Calculated properties

At the DFT-PBEsol level, Hf in Fm-3m shows an elastic stiffness constant C44 of 66.35 GPa.
At the PET-OMat-S (machine-learned potential) level, hexagonal Zr3Si3N8 in P-6, #174 shows an elastic stiffness constant C44 of 33.73 GPa, a νH of 0.368, a longitudinal sound speed in the polycrystalline material of 6.673 km s⁻¹, a vt (polycrystal) of 3.048 km s⁻¹ and an elastic Debye temperature θD of 426.1 K.
According to MACE-MPA-0 (machine-learned potential), trigonal B3AlN2P2 in P3m1, #156 has an elastic stiffness constant C44 of 85.15 GPa, a νH of 0.293, a hardness (Vickers, empirical estimate) of 12.74 GPa, a longitudinal sound speed in the polycrystalline material of 9.591 km s⁻¹, a vt (polycrystal) of 5.192 km s⁻¹ and an elastic Debye temperature θD of 803.2 K.
According to Stillinger-Weber (force field), wurtzite ZnTe has an elastic stiffness constant C44 of 18.49 GPa, a νH of 0.327, a longitudinal sound speed in the polycrystalline material of 3.719 km s⁻¹, a vt (polycrystal) of 1.887 km s⁻¹ and an elastic Debye temperature θD of 206.5 K. When ZnTe (F-43m) is measured, the Poisson's ratio is 0.31, the longitudinal speed of sound is 3.8 km/s (298 K) and the Debye temperature is 220 K (from elastic constants, from measured elastic constants).
At the rVV10 level, PtOTe in P3m1 shows an elastic stiffness constant C44 of 6.43 GPa.
According to MACE-MPA-0 (machine-learned potential), rhombohedral Ga2Al2P3As in R3m, #160 has an elastic stiffness constant C44 of 36.99 GPa.
At the MACE-MPA-0 (machine-learned potential) level, K2PdF4 in I4/mmm shows an elastic stiffness constant C44 of 14.46 GPa, a νH of 0.328, a longitudinal sound speed in the polycrystalline material of 4.188 km s⁻¹, a vt (polycrystal) of 2.118 km s⁻¹ and an elastic Debye temperature θD of 270.5 K.
According to PET-MAD-S 1.6 (machine-learned potential), tetragonal HfZrGe2S8 in P422, #89 has an elastic stiffness constant C44 of 42.14 GPa.
At the EAM (force field) level, tetragonal FeCoNi in I4mm, #107 shows an elastic stiffness constant C44 of 109.1 GPa, a νH of 0.337, a longitudinal sound speed in the polycrystalline material of 5.188 km s⁻¹, a vt (polycrystal) of 2.570 km s⁻¹ and an elastic Debye temperature θD of 383.8 K. When FeCoNi (alloy, Fm-3m) is measured, the Poisson's ratio is 0.34 (isotropic average from single-crystal sound velocities).
According to PET-OMat-S (machine-learned potential), rhombohedral Fe2Co4CdSi in R-3m, #166 has an elastic stiffness constant C44 of 72.07 GPa.
According to PET-OMat-S (machine-learned potential), trigonal Te (remark: doubtful: it relaxed to a cell whose proportions differ from the given one's by over 8%) has an elastic stiffness constant C44 of 22.70 GPa, a νH of 0.294, a longitudinal sound speed in the polycrystalline material of 2.564 km s⁻¹, a vt (polycrystal) of 1.384 km s⁻¹ and an elastic Debye temperature θD of 140.4 K. In the lab, it shows a C44 of 31.3 GPa (single crystal, 295 K, sound velocity), a Poisson's ratio of 0.33 (hexagonal), a longitudinal speed of sound of 2610 m/s (hexagonal, 293 K), a transverse speed of sound of 1.41 km/s (polycrystal, 98% dense, ultrasonic pulse-echo) and a Debye temperature of 153 K (low-temperature value).
At the DFT-PBEsol level, cubic Be3ZnSe4 in P-43m, #215 shows an elastic stiffness constant C44 of 56.69 GPa, a νH of 0.253, a longitudinal sound speed in the polycrystalline material of 5.391 km s⁻¹, a vt (polycrystal) of 3.101 km s⁻¹ and an elastic Debye temperature θD of 389.9 K.
At the Stillinger-Weber (force field) level, rhombohedral Hg5Zn3SSe7 in R3m, #160 shows an elastic stiffness constant C44 of 18.39 GPa.
According to SevenNet-0 (machine-learned potential), trigonal Ce2ZrS6 in P-3m1, #164 has an elastic stiffness constant C44 of 26.63 GPa, a νH of 0.387, a longitudinal sound speed in the polycrystalline material of 4.802 km s⁻¹, a vt (polycrystal) of 2.064 km s⁻¹ and an elastic Debye temperature θD of 245.5 K.
At the DFT-PBE level, Heusler Ni2MgIn in Fm-3m, #225 shows an elastic stiffness constant C44 of 75.50 GPa and a νH of 0.344.
According to SevenNet-0 (machine-learned potential), SrHfNi2Sb2 in R3m has an elastic stiffness constant C44 of 26.06 GPa.
According to optB88-vdW, trigonal MoSSe in P3m1, #156 has an elastic stiffness constant C44 of 13.67 GPa and a νH of 0.244.
At the MACE-MPA-0 (machine-learned potential) level, rhombohedral CuZnO2 in R3m, #160 shows an elastic stiffness constant C44 of 17.52 GPa, a νH of 0.409, a longitudinal sound speed in the polycrystalline material of 5.216 km s⁻¹, a vt (polycrystal) of 2.044 km s⁻¹ and an elastic Debye temperature θD of 300.3 K.
According to MACE-MPA-0 (machine-learned potential), rhombohedral Hf2Zr2NbO10 in R-3m, #166 has an elastic stiffness constant C44 of 164.8 GPa, a νH of 0.331, a longitudinal sound speed in the polycrystalline material of 6.912 km s⁻¹, a vt (polycrystal) of 3.477 km s⁻¹ and an elastic Debye temperature θD of 521.1 K.
At the PET-MAD-S 1.6 (machine-learned potential) level, hexagonal La2Cl3Br3 in P-6, #174 shows an elastic stiffness constant C44 of 24.90 GPa.
According to PET-OMAD-S (machine-learned potential), rhombohedral Pb5C4Ge in R3m, #160 has an elastic stiffness constant C44 of 19.66 GPa, a νH of 0.348, a longitudinal sound speed in the polycrystalline material of 3.341 km s⁻¹, a vt (polycrystal) of 1.612 km s⁻¹ and an elastic Debye temperature θD of 197.1 K.
At the CHGNet 0.3.0 (machine-learned potential) level, 4H-Ge in P63/mmc shows an elastic stiffness constant C44 of 4.49 GPa, a νH of 0.465, a hardness (Vickers, empirical estimate) of 0.595 GPa, a longitudinal sound speed in the polycrystalline material of 3.446 km s⁻¹, a vt (polycrystal) of 0.883 km s⁻¹ and an elastic Debye temperature θD of 104.2 K. Experiment gives Ge (Fd-3m) a Vickers hardness of 7.5 GPa (single crystal, 300 K), a longitudinal speed of sound of 5400 m/s and a Debye temperature of 374 K (compiled low-temperature limit). Experiment gives Ge (cubic, Fd-3m) a Poisson's ratio of 0.278 and a transverse speed of sound of 3.207 km/s (0 K).
At the MACE-MPA-0 (machine-learned potential) level, Mg3Si2GeAs6 in P31m shows an elastic stiffness constant C44 of 13.03 GPa, a νH of 0.363, a longitudinal sound speed in the polycrystalline material of 4.150 km s⁻¹, a vt (polycrystal) of 1.927 km s⁻¹ and an elastic Debye temperature θD of 218.9 K.
According to PET-OMat-S (machine-learned potential), trigonal Ta2CrMoP4 in P3m1, #156 has an elastic stiffness constant C44 of 172.9 GPa, a νH of 0.246, a longitudinal sound speed in the polycrystalline material of 6.284 km s⁻¹, a vt (polycrystal) of 3.649 km s⁻¹ and an elastic Debye temperature θD of 492.0 K.
According to SevenNet-l3i5 (machine-learned potential), rhombohedral Ti2PbSnO6 in R-3, #148 has an elastic stiffness constant C44 of 18.91 GPa, a νH of 0.327, a longitudinal sound speed in the polycrystalline material of 4.691 km s⁻¹, a vt (polycrystal) of 2.378 km s⁻¹ and an elastic Debye temperature θD of 316.4 K.
According to PET-OMat-S (machine-learned potential), tetragonal Sr2MnFeO6 in P4/mmm, #123 has an elastic stiffness constant C44 of 87.75 GPa.
At the MACE-MPA-0 (machine-learned potential) level, rhombohedral ScSb5O12 in R-3m, #166 shows an elastic stiffness constant C44 of 20.11 GPa, a νH of 0.355, a longitudinal sound speed in the polycrystalline material of 5.093 km s⁻¹, a vt (polycrystal) of 2.418 km s⁻¹ and an elastic Debye temperature θD of 337.9 K.
At the PET-OMAD-S (machine-learned potential) level, hcp Rh shows an elastic stiffness constant C44 of 104.2 GPa, a νH of 0.306, a longitudinal sound speed in the polycrystalline material of 6.140 km s⁻¹, a vt (polycrystal) of 3.244 km s⁻¹ and an elastic Debye temperature θD of 453.7 K. Experiment gives Rh (Fm-3m) a transverse speed of sound of 3470 m/s. Experiment gives Rh (fcc, Fm-3m) a Poisson's ratio of 0.26, a longitudinal speed of sound of 6190 m/s (293 K) and a Debye temperature of 500 K (calorimetric, low-temperature limit).
According to SevenNet-0 (machine-learned potential), hexagonal IrAl5Cu in P-6m2, #187 has an elastic stiffness constant C44 of 25.97 GPa, a νH of 0.384, a longitudinal sound speed in the polycrystalline material of 5.086 km s⁻¹, a vt (polycrystal) of 2.210 km s⁻¹ and an elastic Debye temperature θD of 300.4 K.
According to MACE-MPA-0 (machine-learned potential), Cs2AgBiCl6 in P4/mmm has an elastic stiffness constant C44 of 2.35 GPa and a νH of 0.319.
At the DFT-PBEsol level, cubic Ru2P in Fm-3m, #225 shows an elastic stiffness constant C44 of 34.29 GPa, a νH of 0.392, a longitudinal sound speed in the polycrystalline material of 6.161 km s⁻¹, a vt (polycrystal) of 2.599 km s⁻¹ and an elastic Debye temperature θD of 364.9 K.
At the MACE-MPA-0 (machine-learned potential) level, rhombohedral Mg4TeSe3 in R3m, #160 shows an elastic stiffness constant C44 of 13.95 GPa, a νH of 0.339, a longitudinal sound speed in the polycrystalline material of 4.542 km s⁻¹, a vt (polycrystal) of 2.241 km s⁻¹ and an elastic Debye temperature θD of 244.4 K.